ordered In0.5Al0.5Sb0.5As0.5 (R3m, No. 160) was studied in PBEsol, where its calculated energy gap equals 0.00 eV.
Cd5 S1 Se4 Sn1 Te1 (Cm, No. 8) (in the Pb5SnSTeSe4 lattice) was studied in PBEsol, where its calculated energy gap equals 0.74 eV.
Within HSE06, In1 Pu2 Rh2 (P4/mbm, No. 127) (uniaxial [100] strain of +2.4%) is found to have a calculated energy gap of 0.00 eV.
zinc(II) sulfide (ZnS) (P6_3mc, No. 186) was studied in HSE06, where its calculated energy gap equals 3.40 eV. When ZnS (cubic, F-43m) is measured, the band gap is 3.8 eV (single crystal).
Br6 La1 Na1 Pb1 (P3, No. 143) was studied in HSE03, where its calculated energy gap equals 4.09 eV.
Within HSE06, Bi1 Ca2 O6 Os1 (R-3, No. 148) is found to have a calculated energy gap of 1.60 eV.
Co1 Mg2 Sn1 (P6_3/mmc, No. 194) (+1% biaxial strain in (0001), no Poisson relaxation) was studied in HSE06, where its calculated energy gap equals 0.00 eV.
InGeP (Cm) was studied in HSE06, where its calculated energy gap equals 0.00 eV.
Within BLYP, Ag1 Au8 In2 (C2/m, No. 12) is found to have a calculated energy gap of 0.00 eV.
Within r2SCAN, Al1 Ni6 Ti5 (Immm, No. 71) (in the Ti5Ru6Al lattice) is found to have a calculated energy gap of 0.00 eV.
Within evGW@r²SCAN, Ba3CaS4 (P4/mmm) is found to have a calculated energy gap of 3.78 eV.
Cu6 Ni1 Pt3 Sc6 (P-6, No. 174) was studied in PBEsol, where its calculated energy gap equals 0.00 eV.
Within HSE06, Co2 In1 Ni2 U1 (Pm, No. 6) is found to have a calculated energy gap of 0.00 eV.
Mo1 Se4 Sr1 (I4_1/amd, No. 141) was studied in B3PW91, where its calculated energy gap equals 1.66 eV.
Sc2CuAlO5 (P3m1) (on the lattice of Sc2CuGaO5) was studied in GW (G0W0 from r²SCAN), where its calculated energy gap equals 1.19 eV.
PbPo (Fm-3m) was studied in HSE06, where its calculated energy gap equals 0.60 eV.
Co3 Fe1 Mn1 Ni2 Pt1 (P2/m, No. 10) was studied in PBEsol, where its calculated energy gap equals 0.00 eV.
double perovskite Ba2FeMoO6 (Fm-3m) (-2.4% biaxial strain in the (110) plane) was studied in PBEsol+DMFT, where its calculated energy gap equals 0.00 eV.
La2Au6Tl (P-3m1) was studied in vdW-DF3-opt2, where its calculated energy gap equals 0.00 eV.
Within HSE06, calcium iridate (CaIrO3) (P6_322, No. 182) is found to have a calculated energy gap of 0.00 eV. As measured, CaIrO3 (post-perovskite, Cmcm) has a band gap of 0.34 eV (resistivity).
Within LDA, Ni3In2Se2 (R-3m) (-0.5% uniaxial strain along [1-100]) is found to have a calculated energy gap of 0.00 eV.
Within evGW0@r²SCAN, Ca2Hf2S3O3 (Fmm2) is found to have a calculated energy gap of 3.35 eV.
Al2 Co3 Pt1 (Cm, No. 8) was studied in HISS, where its calculated energy gap equals 0.00 eV.
Within PBEsol, Ca3 Hf1 O7 Zr1 (I4mm, No. 107) (in the Ca3HfTiO7 lattice) is found to have a calculated energy gap of 3.20 eV.